Simulation summary

Compound; Space group; System; Theory; Volume per atom [Å³ per atom]; experimental value
Y2PdMn3Al4; P-4m2; -; HSE12; 19.8; -
YHf3N4; P63/mmc; -; PET-OMAD-S (machine-learned potential); 12.0; -
Ti3In2; R-3m; -; r2SCAN; 19.0; -
lithium orthophosphate; Pnma; +3% biaxial strain in the (010) plane; r2SCAN; 10.1; unstrained Li3PO4 (Pnma): volume = 9.93 Å³/atom (diffraction)
TaV3Ge8; Immm; -; r2SCAN; 14.9; -
Ir2Ta; Pnma; -; N12; 15.1; -
Zr2Te; Cmcm; +1.5% biaxial strain in the (010) plane; PBEsol; 21.9; -
vanadium(V) sulfide; P21/m; +0.5% uniaxial strain along [010]; r²SCAN+D3(BJ); 20.0; -